{"compound": "NaCl-type cadmium(II) sulfide", "expt.": "CdS (P63mc): band gap = 2.42 eV", "method": "PBE0@PBE", "calculated smallest direct gap [eV]": 3.563}
{"compound": "ordered MoAs₀.₅P₀.₅", "space_group": "P6̄m2", "method": "r²SCAN", "elastic stiffness constant C13 [GPa]": 150.7, "elastic stiffness constant C33 [GPa]": 457.5, "elastic stiffness constant C44 [GPa]": 165.5, "direction-averaged Drude plasma frequency [eV]": 5.251, "ħω_p,ab [eV]": 4.880, "intraband plasma energy for polarisation parallel to the c axis [eV]": 5.924}
{"compound": "rocksalt scandium monosulphide", "system": "at 7.5 GPa", "method": "PET-OMAD-S (machine-learned potential)", "polycrystalline longitudinal sound velocity [km s⁻¹]": 7.550, "S-wave velocity of the polycrystalline material [km s⁻¹]": 4.127, "Debye temperature (elastic) [K]": 544.0}
{"compound": "CaBr2", "space_group": "Pnnm", "system": "on the lattice of CaCl2", "method": "GW (G₀W₀@PBE)", "calculated VBM–CBM gap [eV]": 6.79}
{"compound": "AgIrW₂", "space_group": "Pmm2", "method": "GGA-PBE", "density of states N(E) averaged over approximately EF ± 0.2 eV [states/eV per atom]": 0.653, "mean Fermi speed [10⁵ m/s]": 3.944}
{"compound": "AlB2-type zirconium boride", "expt.": "resistivity = 9.2 μΩ cm (298 K), resistivity = 9.2 μΩ cm (hexagonal)", "method": "r²SCAN", "lowest zone-center optical phonon frequency (negative if imaginary) [cm-1]": 454.4, "phonon resistivity ρph perpendicular to c at room temperature [μΩ cm]": 4.856, "phonon contribution to the c-axis resistivity at room temperature [μΩ cm]": 5.931, "EPC constant λ": 0.127, "300 K electron mean free path [nm]": 47.66}
{"compound": "W₂NbCN₂", "space_group": "P6̄m2", "method": "GGA-PBEsol", "elastic stiffness constant C33 [GPa]": 857.7, "elastic stiffness constant C44 [GPa]": 230.4, "direction-averaged Drude plasma frequency [eV]": 4.610, "ħω_p,ab [eV]": 4.726, "intraband plasma energy for polarisation parallel to the c axis [eV]": 4.368, "direction-averaged ρλ [10⁻¹⁶ Ω m²]": 12.39}
{"compound": "cristobalite-type boron arsenate", "space_group": "I4̄", "system": "ε_biax = +1% in the (001) plane", "method": "r²SCAN", "strain along the (001) plane normal [%]": -0.820}
{"compound": "InNi₃N", "space_group": "Pm3̄m", "system": "cell parameters taken from Ni₃CdN", "method": "GGA-PBE", "magnetization M [μB/atom]": 0.00}
{"compound": "CsCl-type ruthenium monoaluminide", "expt.": "resistivity = 14.3 μΩ cm (polycrystal, 300 K, van der Pauw)", "method": "r²SCAN", "room-temperature resistivity [μΩ cm]": 6.9}
{"compound": "beta-cristobalite silicon dioxide", "space_group": "I4̄2d", "expt.": "SiO2 (α-quartz, P3121): band gap = 8.9 eV", "method": "HSE06@PBE", "calculated VBM–CBM gap [eV]": 7.63}
{"compound": "SnAgAu₂", "space_group": "P6̄m2", "method": "vdW-DF-cx", "density of states N(E) averaged over approximately EF ± 0.2 eV [states/eV per atom]": 0.464, "mean Fermi speed [10⁵ m/s]": 8.173}
{"compound": "B1 barium monoselenide", "system": "ε_biax = +0.75% in the (001) plane", "expt.": "unstrained BaSe (Fm-3m): volume = 35.94 Å³/atom (diffraction)", "method": "GGA-PBE", "mean atomic volume [A^3/atom]": 37.6}
{"compound": "rocksalt tantalum monocarbide", "space_group": "Fm3̄m", "system": "at 4 GPa", "expt.": "TaC (B1, Fm-3m) at ambient pressure: C44 = 190 GPa (single crystal, neutron data); TaC (Fm-3m) at ambient pressure: Poisson's ratio = 0.24 (experiment of Brown et al. 1966), Debye temperature = 616 K (calorimetric, per gram-atom of alloy, low-temperature heat capacity)", "method": "GGA-PBEsol", "elastic stiffness constant C44 [GPa]": 185.0, "Poisson's ratio (Voigt–Reuss–Hill average)": 0.234, "polycrystalline longitudinal sound velocity [km s⁻¹]": 6.764, "S-wave velocity of the polycrystalline material [km s⁻¹]": 3.987, "Debye temperature (elastic) [K]": 594.8}
{"compound": "Ga₆Y", "space_group": "Pm3̄m", "method": "GGA-PBEsol", "calculated VBM–CBM gap [eV]": 0.00}
{"compound": "ScAl2N3", "space_group": "I-4m2", "method": "r²SCAN", "incompressibility [GPa]": 187}
{"compound": "AlSb", "space_group": "F-43m", "expt.": "thermal conductivity = 60 W/(m K) (sphalerite, 300 K)", "method": "PET-OMat-S+D3(BJ) (machine-learned potential)", "mean κ_lat (T = 300 K) [W/mK]": 42.28, "mean κ_lat of the monoisotopic crystal at room temperature [W/mK]": 43.06}
{"compound": "antifluorite disodium selenide", "method": "GGA-PBE", "me* [mₑ]": 0.24}
{"compound": "antifluorite Li2S", "space_group": "Fm-3m", "system": "+1.5% shear strain between [110] and [001]", "method": "GW (G₀W₀@PBE)", "calculated smallest direct gap [eV]": 6.038}
{"compound": "B1 lithium chloride", "expt.": "band gap = 9.4 eV (NaCl structure)", "method": "GGA-PBE", "calculated smallest direct gap [eV]": 6.262}
{"compound": "zincblende indium(III) phosphide", "space_group": "F4̄3m", "expt.": "band gap = 1.35 eV (300 K)", "method": "DFT-LDA", "calculated smallest direct gap [eV]": 0.431}
{"compound": "BiPdMg", "space_group": "F4̄3m", "method": "GGA-PBEsol", "formation energy per atom [eV/atom]": -0.49}
{"compound": "rocksalt scandium monoarsenide", "expt.": "volume = 20.39 Å³/atom (diffraction)", "method": "AM05", "mean atomic volume [A^3/atom]": 19.9}
{"compound": "ordered Sc₀.₅Al₀.₅N", "space_group": "P4̄m2", "system": "ε_biax = -2.4% in the (001) plane", "method": "GGA-PBE", "lowest zone-center optical phonon frequency (negative if imaginary) [cm-1]": 254.7}
{"compound": "cristobalite-type boron orthophosphate", "expt.": "linear thermal expansion coefficient = 2.1 10⁻⁶/K (powder, along c, 298 to 1173 K, high-temperature X-ray diffraction)", "method": "GGA-PBEsol", "remark": "doubtful", "linear expansion coefficient α∥c at room temperature [10⁻⁶/K]": -2.405}
{"compound": "C", "space_group": "R-3m", "system": "+1.2% biaxial strain in the (0001) plane", "method": "GFN1-xTB (tight binding)", "total energy per atom referenced to zero strain [meV/atom]": 11.14, "mean in-plane stress (negative in compression) [GPa]": 16.79}
{"compound": "AgSrP", "space_group": "P6₃/mmc", "method": "GGA-PBEsol", "incompressibility [GPa]": 63}
{"compound": "SnInSc₆C₂", "space_group": "Fm3̄m", "method": "r²SCAN", "calculated VBM–CBM gap [eV]": 0.00}
{"compound": "CuAu-I Ga₀.₅Al₀.₅As", "system": "[001] axis strained uniaxially by +0.8%", "method": "AM05", "mean atomic volume [A^3/atom]": 23.0}
{"compound": "NbHfN₂", "space_group": "P6̄m2", "method": "SevenNet-0 (machine-learned potential)", "mean atomic volume [A^3/atom]": 11.5}
{"compound": "cubic boron nitride", "system": "ε_biax = +2% in the (110) plane", "expt.": "unstrained BN (cubic, F-43m): thermal conductivity = 6 W/(cm K) (300 K)", "method": "PET-OMat-S (machine-learned potential)", "mean κ_lat (T = 300 K) [W/mK]": 599.0, "mean κ_lat of the monoisotopic crystal at room temperature [W/mK]": 1232}
{"compound": "CdCl₂ (cadmium(II) chloride)", "space_group": "R3̄m", "system": "[112̄0] axis strained uniaxially by +1.6%", "method": "PBE+D3(BJ)", "total energy per atom referenced to zero strain [meV/atom]": 0.675, "uniaxial stress (tension positive) [GPa]": 0.651}